First-principles data

crystal & space group & case & theory & remark & result & experiment \\
\hline
Zr4ZnGaC2 & #187 & - & DFT (LDA) & - & average DOS within approximately ±0.2 eV of the Fermi level 0.637 states/eV per atom & - \\
HfWMo2Si8 & #65 & neutral V_Si (next to 1 Hf, 4 Mo and 5 Si), supercell of 24 atoms & DFT-PBEsol & - & average DOS within approximately ±0.4 eV of the Fermi level 0.410 states/eV per atom & - \\
Mg2Pd3Sn & P-3m1 & (11-20) surface, 11.3 Å film & DFT-r2SCAN & - & work function Φ 4.28 eV & - \\
TaNbCo4 & P-6m2 & neutral Ta vacancy, 36-atom cell, from the pure elements & DFT-r2SCAN & - & formation enthalpy 2.29 eV & - \\
Fe3CoNi2Ge3 & #38 & - & DFT-r2SCAN & - & average distance from Ni to its 4 nearest neighbors 2.325 Å & - \\
(001) TiNb2 surface & #63 & d_slab = 7.1 Å & DFT-r2SCAN & - & surface energy per unit area 1.99 J m⁻² & - \\
Ba2Al3 & #2 & - & DFT-HSE06 & - & average DOS within approximately ±0.4 eV of the Fermi level 0.479 states/eV per atom & - \\
Nb2SnPb3 & Fdd2 & - & DFT-r2SCAN & - & average distance from Pb to its 15 nearest neighbors 3.446 Å & - \\
TaMo2Se2Te4 & #156 & neutral V_Te (site 4 of 4), supercell of 36 atoms & r2SCAN+rVV10 & - & average outward movement of the atoms coordinating the defect site -0.089 Å; maximum host-atom displacement 0.111 Å & - \\
Co5Cu2 & #12 & - & PET-OMat-S (machine-learned potential) & - & bulk modulus 177 GPa & - \\
PdNi5 & #187 & - & EAM (force field) & without LO-TO splitting & highest optical phonon frequency at Γ 298 1/cm & - \\
(11-20) barium hexafluorosilicate surface & #166 & d_slab = 14.4 Å & DFT-PBEsol & - & EA 1.46 eV & - \\
Rh4Zn2SnSi & P4/mmm & neutral C interstitial, 32-atom cell & r2SCAN+SOC & - & average DOS within approximately ±0.4 eV of the Fermi level 0.298 states/eV per atom & - \\
YbHg & Pm-3m & - & DFT-PBEsol & - & a 3.664 Å & a = 3.731 Å (diffraction) \\
(001) ScSe2 surface & #12 & d_slab = 5.2 Å & r2SCAN+rVV10 & - & EA 4.15 eV & - \\
Ca2CdSbBr3 & #123 & - & SCAN & - & volume 31.5 A^3/atom & - \\
RuCu3Al8 & #221 & - & AM05 & - & average DOS within approximately ±0.4 eV of the Fermi level 0.416 states/eV per atom & - \\
RhPd3Au5 & #44 & - & DFT-PBEsol & - & average DOS within approximately ±0.4 eV of the Fermi level 0.972 states/eV per atom; RhPd8–RhAu8 mixing energy (I4/mmm endmembers as reference) -47.66 meV atom⁻¹ & - \\
GeBi4STe6 & #164 & - & PBEsol0 & - & computed widest gap in the density of states around EF 1.290 eV; computed electronic gap between occupied and empty levels 1.290 eV & - \\
Rh4CuZn3 & #139 & neutral V_Zn (site 2 of 2), 32-atom host supercell, chemical potentials taken from the elemental phases & DFT-r2SCAN & - & formation enthalpy 2.89 eV & - \\
SiCl2 & Pnma & P substituting for Si, 1 in 8 & r2SCAN+D3(BJ) & - & computed electronic gap between occupied and empty levels 0.000 eV & - \\
HfTa2WC4 & Cm & - & vdW-DF-cx & - & heat of formation -0.64 eV atom⁻¹ & - \\
sodalite-type tetracalcium trialuminate & - & - & B3LYP & - & computed widest gap in the density of states around EF 5.842 eV; computed electronic gap between occupied and empty levels 5.842 eV & - \\
SrAu2Ge2 & P4/nmm & (110) surface, 8.9 Å film & OFR2 & - & work function Φ 3.84 eV & - \\
Co4Ni2Pt3Cu & #8 & - & DFT-r2SCAN & - & volume 12.4 A^3/atom & - \\
(100) TiRhPtAu surface & #119 & d_slab = 11.9 Å & DFT-HSE06 & doubtful: it includes the strain energy of another functional's geometry & surface energy per unit area 2.12 J m⁻² & - \\
neptunium monosulfide & #225 & neutral V_Np, supercell of 32 atoms & DFT-PBEsol & doubtful & net spin magnetisation per cell 59.14 μ_B & - \\
SrCaPt8B2 & #191 & - & DFT-HSE06 & - & average DOS within approximately ±0.4 eV of the Fermi level 0.345 states/eV per atom; elastic stiffness constant C11 146.4 GPa; elastic stiffness constant C12 216.0 GPa; elastic stiffness constant C13 132.4 GPa; elastic stiffness constant C33 303.4 GPa; elastic stiffness constant C44 52.99 GPa & - \\
(010) SrNiF4 surface & #36 & d_slab = 21.5 Å & r2SCAN+rVV10 & not the ground state & EA 3.37 eV & - \\
V2GaB & #160 & - & TPSS & - & average DOS within approximately ±0.4 eV of the Fermi level 0.493 states/eV per atom & - \\
SrBi2O6 & #162 & vanadium at the Bi position, sublattice concentration 1/6 & SCAN+rVV10 & doubtful: it includes the strain energy of another functional's geometry & energy of substitution -5.56 eV & - \\
silicon disulfide & - & Ga_Si in a sheet, 6.25% Ga-doped & DFT-PBEsol & doubtful & net spin magnetisation per cell 0.463 μ_B; maximum atom-resolved spin moment 0.025 μ_B & - \\